Compound; Symmetry; System; Functional; Remark; Result; observed
Ga2Ca3O5Cl2; I4/mmm, no. 139; -2% uniaxial strain along [110]; PBE+D3(BJ); -; "unit-cell edge length a 3.797 Å; c-axis lattice parameter 23.38 Å; D_calc 4.046 g cm⁻³; average nearest-neighbor distance 2.215 Å; minimum first-shell distance around Ca 2.396 Å; first-shell Ca bond distance (max.) 2.896 Å"; -
BiKO2; P4mm, no. 99; -; SevenNet-l3i5 (machine-learned potential); doubtful: it relaxed to a cell whose proportions differ from the given one's by over 8%; lowest optical-branch frequency at the BZ center (negative for an imaginary mode) 131.9 cm^-1; -
ZnCdGeO4; Pmc21, no. 26; at 4 GPa; WC; -; volume 10.5 Å³ per atom; -
HfSi; Cmmm, no. 65; -; MACE-MPA-0 (machine-learned potential); -; volume 17.9 Å³ per atom; HfSi (Pnma): volume 16.97 Å³/atom (diffraction)
CrTaO4; I41md; +0.8% biaxial strain in the (110) plane; PBEsol; doubtful; electron effective mass 1.71 m_e; -
SnSi4; Cm, no. 8; +2.4% biaxial strain in the (001) plane; TPSS; -; theoretical band gap Eg 0.18 eV; -
Zr3Al3C5; P63/mmc; at 4.5 GPa; r2SCAN; -; volume 11.9 Å³ per atom; -
tetragonal SiS2; I-42d, no. 122; -; PBEsol+D3; -; volume 20.8 Å³ per atom; volume 21.34 Å³/atom (diffraction)
TiZrSi4; F222, no. 22; at 2.5 GPa; PBE; -; volume 15.2 Å³ per atom; -
Al2GaSc3N6; Cm, no. 8; -; r2SCAN; doubtful; hole effective mass (harmonic mean over directions) 8.332 m_e; -
W4Se5Te3; P3m1; -2.25% uniaxial strain along [1-100]; PBE; doubtful: the gap is so narrow that the bands may be inverted; electron effective mass 0.57 m_e; -
Ag2Ta; I4/mmm, no. 139; at 9 GPa; AM05; -; volume 15.9 Å³ per atom; -